First-principles data

Within r2SCAN+SOC, the (100) surface of Au2SnBi in Pmmn (8.8 Å film) (remark: doubtful: it includes the strain energy of another functional's geometry) is found to have a surface energy of 0.62 J/m².
Within PET-OMAD-S (machine-learned potential), a neutral Ir-site vacancy (V_Ir) (site 2 of 2) in Ir3CuAl4 in P4/mmm (relative to the pure elements, supercell of 32 atoms) is found to have a formation energy of 1.60 eV.
Nb2Te in P4/nmm was studied in LDA (remark: doubtful: it includes the strain energy of another functional's geometry), where its formation energy equals -0.29 eV per atom.
Within r²SCAN, a substitutional As impurity at the Ge site (As_Ge) (7-fold site) in Pt3Ge2 in Cmcm (1 out of 12) is found to have a lattice constant a of 3.518 Å, a lattice constant b of 12.24 Å, a lattice constant c of 7.553 Å, a mean distance from the doped site to its 7 nearest neighbours of 2.568 Å and a change in volume per atom of 0.300 %.
A neutral O-site vacancy (V_O) (next to 5 Sc and 1 Zr) in Sc3ZrO in Cm (relative to the pure elements, supercell of 30 atoms) was studied in r²SCAN, where its formation energy equals 6.24 eV.
A neutral Ti antisite on the Nb site (Ti_Nb) in Ti4NbCN4 in I4/mmm (50-atom supercell) was studied in r2SCAN+SOC, where its density of states within about 0.4 eV of the Fermi level equals 0.409 states/eV per atom.
The (001) surface of Ca5Pt2 in C2/c (3.7 Å film) was studied in PBEsol, where its work function equals 2.77 eV.
Within PBEsol, a substitutional Ta impurity at the Lu site (Ta_Lu) in C-type lutetium disilicate (dopant: Ta, 12.5%) is found to have a net spin moment of the cell of 2 μB and a largest spin moment on one atom of 0.942 μB.
Fe2TlS3 in Cmcm was studied in PBEsol, where its density of states within about 0.4 eV of the Fermi level equals 0.588 states/eV per atom.
Within r²SCAN, the (10-10) surface of CaVGe3 in P6_3/mmc (5.3-Å-thick slab) is found to have a work function of 4.09 eV.
Within LDA, a 2D form of SbSe2 in P-3m1 (layer count 5) is found to have a density of states within about 0.2 eV of the Fermi level of 0.569 states/eV per atom.
Within revTPSS, a substitutional Si impurity at the Al site (Si_Al) (next to 11 Al and 1 Ni) in NiAl8 in I4/mmm (1 out of 24) is found to have a density of states within about 0.4 eV of the Fermi level of 0.393 states/eV per atom.
A substitutional Ga impurity at the Al site (Ga_Al) (site 2 of 4) in ScHf3Al8 in Cm (1 out of 24) was studied in r²SCAN, where its lattice constant a equals 9.129 Å, its lattice constant b equals 5.271 Å, its lattice constant c equals 9.123 Å, its mean distance from the doped site to its 6 nearest neighbours equals 2.623 Å and its change in volume per atom equals -0.201 %.
Within PBEsol, MgZnIn2Si2N6 in P1 is found to have an electron effective mass of 0.25 electron masses.
The (100) surface of Cu3Al5 in C2/m (13.9-Å-thick slab) was studied in EAM (force field), where its surface energy equals 1.18 J/m².
Within PBEsol, In3Bi3TeSe5 in Cm is found to have a transverse speed of sound in a polycrystal of 1.330 km/s and an elastic Debye temperature of 144.6 K.
Within LDA, a 2D form of BSe (boron monoselenide) in Fmm2 (layer count 2) (remark: doubtful: the result may owe much to the strain of another method's geometry) is found to have a hole mass (harmonic mean over directions) of 6.031 m_e.
Within AM05, a substitutional Tl impurity at the Al site (Tl_Al) in AgAlO2 (silver aluminum oxide) in P6_3/mmc (1 out of 8) is found to have a calculated widest gap near the Fermi level of 1.184 eV and a calculated gap between filled and empty levels of 1.184 eV. As measured, undoped AgAlO2 (Pna21) has a band gap of 2.95 eV (powder).
Within GW (G0W0@r2SCAN), the (11-20) surface of Ca2SnTe3 in P-3m1 (4.5-Å-thick slab) is found to have a calculated band gap of 3.94 eV.
Within HSE06, a neutral Al vacancy (site 5 of 9) in Pt4NiCuAl9 in P1 (45-atom cell, from the pure elements) (remark: doubtful: it includes the strain energy of another functional's geometry) is found to have a formation energy of 2.63 eV.
Within GAM, the (110) surface of RuPt8 in I4/mmm (5.9-Å-thick slab) (remark: doubtful: it includes the strain energy of another functional's geometry) is found to have a surface energy of 1.59 J/m².
The (010) surface of Ba2GeO2S2 in P2_1/m (12.2-Å-thick slab) was studied in N12 (remark: doubtful: it includes the strain energy of another functional's geometry), where its surface energy equals 0.38 J/m².
Within r2SCAN+SOC, P substituting for C (site 1 of 4) in Ge7Si5C4 in P1 (1 in 8) is found to have a density of states within about 0.4 eV of the Fermi level of 0.148 states/eV per atom.
Mn substituting for Ta in TaCr2 in Fd-3m (1 in 8) was studied in r²SCAN, where its lattice constant a equals 6.869 Å, its mean distance from the doped site to its 16 nearest neighbours equals 2.857 Å and its change in volume per atom equals -1.033 %.